Calculations on KZn3Bi3 [Pm-3n] with a learned potential, on a structure that the potential relaxed and DFT didn't yield a MLIP-relaxed volume (no DFT relaxation) of 32.24 Å^3/atom, a MLIP formation energy (MLIP-relaxed structure, no DFT relaxation) of -0.026 eV atom⁻¹ and an energy relative to competing phases from a machine-learning potential, on a geometry optimized with the potential but not with DFT of 126 meV atom⁻¹. Calculations on NaZnNi₃O₅ [No. 2] with a learned potential, on a structure that the potential relaxed and DFT didn't yield a MLIP-relaxed volume (no DFT relaxation) of 9.53 Å^3/atom, a MLIP formation energy (MLIP-relaxed structure, no DFT relaxation) of -1.362 eV atom⁻¹ and an energy relative to competing phases from a machine-learning potential, on a geometry optimized with the potential but not with DFT of 53 meV atom⁻¹. With a learned potential, on a structure that the potential relaxed and DFT didn't, we obtain for ScNbO₃F₂ [No. 8] a MLIP-relaxed volume (no DFT relaxation) of 14.40 Å^3/atom, a MLIP formation energy (MLIP-relaxed structure, no DFT relaxation) of -3.452 eV atom⁻¹ and an energy relative to competing phases from a machine-learning potential, on a geometry optimized with the potential but not with DFT of 97 meV atom⁻¹. With a learned potential, on a structure that the potential relaxed and DFT didn't, we obtain for NaMgMoN₃ [No. 9] a MLIP-relaxed volume (no DFT relaxation) of 14.16 Å^3/atom, a MLIP formation energy (MLIP-relaxed structure, no DFT relaxation) of -0.549 eV atom⁻¹ and an energy relative to competing phases from a machine-learning potential, on a geometry optimized with the potential but not with DFT of 114 meV atom⁻¹. With a learned potential, on a structure that the potential relaxed and DFT didn't, we obtain for Y₂Zr₂MoH₆ [No. 139] a MLIP-relaxed volume (no DFT relaxation) of 12.02 Å^3/atom, a MLIP formation energy (MLIP-relaxed structure, no DFT relaxation) of -0.532 eV atom⁻¹ and an energy relative to competing phases from a machine-learning potential, on a geometry optimized with the potential but not with DFT of 77 meV atom⁻¹. With a learned potential, on a structure that the potential relaxed and DFT didn't, we obtain for Li₄In₂H [No. 65] a MLIP-relaxed volume (no DFT relaxation) of 15.53 Å^3/atom, a MLIP formation energy (MLIP-relaxed structure, no DFT relaxation) of -0.322 eV atom⁻¹ and an energy relative to competing phases from a machine-learning potential, on a geometry optimized with the potential but not with DFT of 57 meV atom⁻¹. Calculations on ScTi₃Be₂Si₄ [No. 8] with a learned potential, on a structure that the potential relaxed and DFT didn't yield a MLIP-relaxed volume (no DFT relaxation) of 13.86 Å^3/atom, a MLIP formation energy (MLIP-relaxed structure, no DFT relaxation) of -0.572 eV atom⁻¹ and an energy relative to competing phases from a machine-learning potential, on a geometry optimized with the potential but not with DFT of 51 meV atom⁻¹. Calculations on Ba₂MgMoN₄ [No. 4] with a learned potential, on a structure that the potential relaxed and DFT didn't yield a MLIP-relaxed volume (no DFT relaxation) of 17.87 Å^3/atom, a MLIP formation energy (MLIP-relaxed structure, no DFT relaxation) of -0.898 eV atom⁻¹ and an energy relative to competing phases from a machine-learning potential, on a geometry optimized with the potential but not with DFT of 18 meV atom⁻¹. Calculations on YSnTe₂Se₂ [No. 129] with a learned potential, on a structure that the potential relaxed and DFT didn't yield a MLIP-relaxed volume (no DFT relaxation) of 26.60 Å^3/atom, a MLIP formation energy (MLIP-relaxed structure, no DFT relaxation) of -0.999 eV atom⁻¹ and an energy relative to competing phases from a machine-learning potential, on a geometry optimized with the potential but not with DFT of 52 meV atom⁻¹. Calculations on CuTlIn2 [P4/mmm] with a learned potential, on a structure that the potential relaxed and DFT didn't yield a MLIP-relaxed volume (no DFT relaxation) of 21.73 Å^3/atom, a MLIP formation energy (MLIP-relaxed structure, no DFT relaxation) of 0.039 eV atom⁻¹ and an energy relative to competing phases from a machine-learning potential, on a geometry optimized with the potential but not with DFT of 74 meV atom⁻¹. With a learned potential, on a structure that the potential relaxed and DFT didn't, we obtain for Ag₄ZnTeO₆ [No. 149] a MLIP-relaxed volume (no DFT relaxation) of 13.97 Å^3/atom, a MLIP formation energy (MLIP-relaxed structure, no DFT relaxation) of -0.728 eV atom⁻¹ and an energy relative to competing phases from a machine-learning potential, on a geometry optimized with the potential but not with DFT of 58 meV atom⁻¹. With a learned potential, on a structure that the potential relaxed and DFT didn't, we obtain for Sr₄Ti₅P₂O₉ [No. 123] a MLIP-relaxed volume (no DFT relaxation) of 13.44 Å^3/atom, a MLIP formation energy (MLIP-relaxed structure, no DFT relaxation) of -2.887 eV atom⁻¹ and an energy relative to competing phases from a machine-learning potential, on a geometry optimized with the potential but not with DFT of 31 meV atom⁻¹. With a learned potential, on a structure that the potential relaxed and DFT didn't, we obtain for Pt4ZnAlSi [P4/mmm] a MLIP-relaxed volume (no DFT relaxation) of 14.50 Å^3/atom, a MLIP formation energy (MLIP-relaxed structure, no DFT relaxation) of -0.737 eV atom⁻¹ and an energy relative to competing phases from a machine-learning potential, on a geometry optimized with the potential but not with DFT of 34 meV atom⁻¹. With a learned potential, on a structure that the potential relaxed and DFT didn't, we obtain for HfSiO [No. 129] a MLIP-relaxed volume (no DFT relaxation) of 14.60 Å^3/atom, a MLIP formation energy (MLIP-relaxed structure, no DFT relaxation) of -1.974 eV atom⁻¹ and an energy relative to competing phases from a machine-learning potential, on a geometry optimized with the potential but not with DFT of 270 meV atom⁻¹. Calculations on RhAs [No. 194] with a learned potential, on a structure that the potential relaxed and DFT didn't yield a MLIP-relaxed volume (no DFT relaxation) of 15.84 Å^3/atom, a MLIP formation energy (MLIP-relaxed structure, no DFT relaxation) of -0.447 eV atom⁻¹ and an energy relative to competing phases from a machine-learning potential, on a geometry optimized with the potential but not with DFT of 94 meV atom⁻¹. Experimentally, RhAs (Pnma) has a volume of 15.09 Å³/atom (diffraction). Calculations on KTlSe [No. 189] with a learned potential, on a structure that the potential relaxed and DFT didn't yield a MLIP-relaxed volume (no DFT relaxation) of 31.29 Å^3/atom, a MLIP formation energy (MLIP-relaxed structure, no DFT relaxation) of -0.777 eV atom⁻¹ and an energy relative to competing phases from a machine-learning potential, on a geometry optimized with the potential but not with DFT of 45 meV atom⁻¹. With a learned potential, on a structure that the potential relaxed and DFT didn't, we obtain for Ca₂MgMoN₄ [No. 14] a MLIP-relaxed volume (no DFT relaxation) of 13.29 Å^3/atom, a MLIP formation energy (MLIP-relaxed structure, no DFT relaxation) of -0.983 eV atom⁻¹ and an energy relative to competing phases from a machine-learning potential, on a geometry optimized with the potential but not with DFT of -21 meV atom⁻¹. With a learned potential, on a structure that the potential relaxed and DFT didn't, we obtain for SrS₄O₁₃ [No. 15] a MLIP-relaxed volume (no DFT relaxation) of 15.38 Å^3/atom and an energy relative to competing phases from a machine-learning potential, on a geometry optimized with the potential but not with DFT of 24 meV atom⁻¹. With a learned potential, on a structure that the potential relaxed and DFT didn't, we obtain for LaSbP₄ [No. 11] a MLIP-relaxed volume (no DFT relaxation) of 23.47 Å^3/atom, a MLIP formation energy (MLIP-relaxed structure, no DFT relaxation) of -0.574 eV atom⁻¹ and an energy relative to competing phases from a machine-learning potential, on a geometry optimized with the potential but not with DFT of 76 meV atom⁻¹. Calculations on BaCaPt₂ [No. 187] with a learned potential, on a structure that the potential relaxed and DFT didn't yield a MLIP-relaxed volume (no DFT relaxation) of 26.94 Å^3/atom, a MLIP formation energy (MLIP-relaxed structure, no DFT relaxation) of -0.675 eV atom⁻¹ and an energy relative to competing phases from a machine-learning potential, on a geometry optimized with the potential but not with DFT of 92 meV atom⁻¹. Calculations on Zr₃Sn₂C [No. 213] with a learned potential, on a structure that the potential relaxed and DFT didn't yield a MLIP-relaxed volume (no DFT relaxation) of 18.44 Å^3/atom, a MLIP formation energy (MLIP-relaxed structure, no DFT relaxation) of -0.573 eV atom⁻¹ and an energy relative to competing phases from a machine-learning potential, on a geometry optimized with the potential but not with DFT of 270 meV atom⁻¹. Calculations on BaMg₄P [No. 63] with a learned potential, on a structure that the potential relaxed and DFT didn't yield a MLIP-relaxed volume (no DFT relaxation) of 24.07 Å^3/atom, a MLIP formation energy (MLIP-relaxed structure, no DFT relaxation) of -0.393 eV atom⁻¹ and an energy relative to competing phases from a machine-learning potential, on a geometry optimized with the potential but not with DFT of 124 meV atom⁻¹. With a learned potential, on a structure that the potential relaxed and DFT didn't, we obtain for Pb₃CO₅ [No. 62] a MLIP-relaxed volume (no DFT relaxation) of 15.63 Å^3/atom, a MLIP formation energy (MLIP-relaxed structure, no DFT relaxation) of -1.329 eV atom⁻¹ and an energy relative to competing phases from a machine-learning potential, on a geometry optimized with the potential but not with DFT of 8 meV atom⁻¹. With a learned potential, on a structure that the potential relaxed and DFT didn't, we obtain for YNiRhPt₃ [No. 187] a MLIP-relaxed volume (no DFT relaxation) of 16.63 Å^3/atom, a MLIP formation energy (MLIP-relaxed structure, no DFT relaxation) of -0.550 eV atom⁻¹ and an energy relative to competing phases from a machine-learning potential, on a geometry optimized with the potential but not with DFT of 120 meV atom⁻¹. With a learned potential, on a structure that the potential relaxed and DFT didn't, we obtain for Pt₃In₅Bi [No. 156] a MLIP-relaxed volume (no DFT relaxation) of 21.94 Å^3/atom, a MLIP formation energy (MLIP-relaxed structure, no DFT relaxation) of -0.445 eV atom⁻¹ and an energy relative to competing phases from a machine-learning potential, on a geometry optimized with the potential but not with DFT of 31 meV atom⁻¹. Calculations on Na2W4O13 [C2] with a learned potential, on a structure that the potential relaxed and DFT didn't yield a MLIP-relaxed volume (no DFT relaxation) of 13.64 Å^3/atom, a MLIP formation energy (MLIP-relaxed structure, no DFT relaxation) of -2.260 eV atom⁻¹ and an energy relative to competing phases from a machine-learning potential, on a geometry optimized with the potential but not with DFT of 6 meV atom⁻¹. Experiment gives Na2W4O13 (P-1) a formation enthalpy of -4146 kJ/mol. With a learned potential, on a structure that the potential relaxed and DFT didn't, we obtain for Cu3PdTaTe4 [Cm] a MLIP-relaxed volume (no DFT relaxation) of 23.48 Å^3/atom, a MLIP formation energy (MLIP-relaxed structure, no DFT relaxation) of -0.291 eV atom⁻¹ and an energy relative to competing phases from a machine-learning potential, on a geometry optimized with the potential but not with DFT of 45 meV atom⁻¹. With a learned potential, on a structure that the potential relaxed and DFT didn't, we obtain for PbLaYO₂ [No. 12] a MLIP-relaxed volume (no DFT relaxation) of 21.46 Å^3/atom, a MLIP formation energy (MLIP-relaxed structure, no DFT relaxation) of -2.827 eV atom⁻¹ and an energy relative to competing phases from a machine-learning potential, on a geometry optimized with the potential but not with DFT of 35 meV atom⁻¹. With a learned potential, on a structure that the potential relaxed and DFT didn't, we obtain for LaRuSiO [No. 129] a MLIP-relaxed volume (no DFT relaxation) of 17.73 Å^3/atom, a MLIP formation energy (MLIP-relaxed structure, no DFT relaxation) of -1.942 eV atom⁻¹ and an energy relative to competing phases from a machine-learning potential, on a geometry optimized with the potential but not with DFT of 98 meV atom⁻¹. With a learned potential, on a structure that the potential relaxed and DFT didn't, we obtain for Ge₂Ir₂Si₂S₅ [No. 36] a MLIP-relaxed volume (no DFT relaxation) of 17.24 Å^3/atom, a MLIP formation energy (MLIP-relaxed structure, no DFT relaxation) of -0.627 eV atom⁻¹ and an energy relative to competing phases from a machine-learning potential, on a geometry optimized with the potential but not with DFT of 48 meV atom⁻¹. Calculations on TlSnTe₂F₂ [No. 99] with a learned potential, on a structure that the potential relaxed and DFT didn't yield a MLIP-relaxed volume (no DFT relaxation) of 25.97 Å^3/atom, a MLIP formation energy (MLIP-relaxed structure, no DFT relaxation) of -1.128 eV atom⁻¹ and an energy relative to competing phases from a machine-learning potential, on a geometry optimized with the potential but not with DFT of 155 meV atom⁻¹. With a learned potential, on a structure that the potential relaxed and DFT didn't, we obtain for YOCl [No. 156] a MLIP-relaxed volume (no DFT relaxation) of 19.53 Å^3/atom, a MLIP formation energy (MLIP-relaxed structure, no DFT relaxation) of -3.306 eV atom⁻¹ and an energy relative to competing phases from a machine-learning potential, on a geometry optimized with the potential but not with DFT of 215 meV atom⁻¹. In experiments on YOCl (P4/nmm), the volume is 16.75 Å³/atom (diffraction) and the formation enthalpy is -1005 kJ/mol (powder, 298 K, solution calorimetry in 4 N HCl).